Simulation summary

| crystal | space group | system | functional | remark | result | measured |
|---|---|---|---|---|---|---|
| ordered Sn0.25Ge0.75Te | No. 12 | [100] axis strained uniaxially by -1.2% | DFT (PBEsol) | - | strain energy per atom 0.811 meV per atom; tension-positive uniaxial stress -0.773 GPa | - |
| B2 ZrRu | - | - | CHGNet 0.3.0 (machine-learned potential) | without LO-TO splitting | maximum zone-center phonon frequency (no LO-TO splitting) 44 cm^-1 | - |
| CaB6 | Pm-3m | +0.8% biaxial strain in the (110) plane | DFT (PBE) | - | D_calc 2.417 g/cc; mean nearest-neighbour distance 1.874 Å; min. B–1NN distance 1.676 Å; longest B–neighbour distance in the first coordination sphere 1.756 Å; relative change in the (110) interplanar spacing -0.571 % | unstrained CaB6 (Pm-3m): density 2.44 g/cm³ (X-ray density) |
| ordered Sc0.75Ga0.25N | No. 47 | - | DFT (PBEsol) | - | compression modulus 213 GPa | - |
| ordered Ta0.5Nb0.5Co3 | No. 123 | - | DFT (PBE) | - | volume 12.0 Å³/atom | - |
| Zn2SbAsO7 | No. 12 | - | LAK | - | computed VBM–CBM gap 2.04 eV | - |
| Co2Ti2NiCuAl6 | No. 25 | - | MACE-MPA-0 (machine-learned potential) | - | ΔHf -0.40 eV per atom | - |
| TiCoAl2 | No. 225 | - | DFT (PBEsol) | - | near-Fermi-level density of states (DOS, window half-width ≈ 0.2 eV) 0.994 states/eV per atom; mean carrier speed at the Fermi energy 1.862 10⁵ m/s; spin polarisation near the Fermi level 74.01 %; highest spin magnetic moment among all atomic sites 0.644 μ_B | - |
| Si2GeO6 | No. 5 | +2.4% biaxial (001) strain at constant perpendicular cell length | vdW-DF-C09 | - | computed Eg^dir 4.463 eV | - |
| PbSiC2 | No. 115 | - | DFT (PBE) | - | computed Eg^dir 0.954 eV | - |
| TiHfCN | No. 123 | [001] axis strained uniaxially by +1.6% | DFT (PBE) | - | near-Fermi-level density of states (DOS, window half-width ≈ 0.2 eV) 0.319 states/eV per atom; mean carrier speed at the Fermi energy 6.256 10⁵ m/s; strain energy per atom 4.556 meV per atom; tension-positive uniaxial stress 7.948 GPa | - |
| Sc3AlSi | No. 221 | - | DFT (PBE) | - | lowest zone-center optical phonon frequency (negative if imaginary) 54.00 cm^-1 | - |
| TiWO5 | Pmn21 | - | MACE-MPA-0 (machine-learned potential) | without LO-TO splitting | maximum zone-center phonon frequency (no LO-TO splitting) 880 cm^-1 | - |
| alpha-tungsten diphosphide | - | under +3% shear between [010] and [001] | DFT (PBEsol) | - | near-Fermi-level density of states (DOS, window half-width ≈ 0.2 eV) 0.266 states/eV per atom; strain energy per atom 3.315 meV per atom; tangential stress 2.412 GPa | - |
| GaAlNP | R3m | at 10 GPa | PET-OMat-S (machine-learned potential) | - | volume 14.3 Å³/atom | - |
| Ga6Al2P7As | No. 156 | biaxially strained by +1.5% in the (0001) plane | r2SCAN meta-GGA | - | average electron effective mass 0.19 m0 | - |
| sulvanite copper niobium sulfide | No. 215 | +2% [001] uniaxial strain, lateral dimensions fixed | HSEsol | - | computed VBM–CBM gap 2.63 eV | - |
| ordered Hg0.5Zn0.5Te | No. 160 | - | PET-MAD-S 1.6 (machine-learned potential) | - | lowest zone-center optical phonon frequency (negative if imaginary) 31.87 cm^-1 | - |
| ZrSnS4 | No. 7 | - | DFT (PBEsol) | - | ΔHf -0.90 eV per atom | - |
| spinel Y2CdS4 | No. 227 | biaxially strained by +3% in the (001) plane | r2SCAN meta-GGA | - | average electron effective mass 0.26 m0 | - |
| w-aluminum nitride | - | +1.5% [11-20] uniaxial strain, lateral dimensions fixed | MEAM (force field) | - | strain energy per atom 2.295 meV per atom; tension-positive uniaxial stress 4.465 GPa | - |
| TiWAl6 | C2/m | - | EAM (force field) | doubtful: it relaxed to a cell whose proportions differ from the given one's by over 8% | lowest zone-center optical phonon frequency (negative if imaginary) 76.02 cm^-1 | - |
| ordered Ge0.8Si0.2 | No. 74 | biaxially strained by -0.75% in the (010) plane | DFT (PBE) | doubtful: it includes the strain energy of another functional's geometry | strain energy per atom 6.091 meV per atom | - |
| tetragonal germania | - | - | HSE06 hybrid DFT | - | computed VBM–CBM gap 3.74 eV | band gap 4.68 eV (rutile, 10 K, optical absorption) |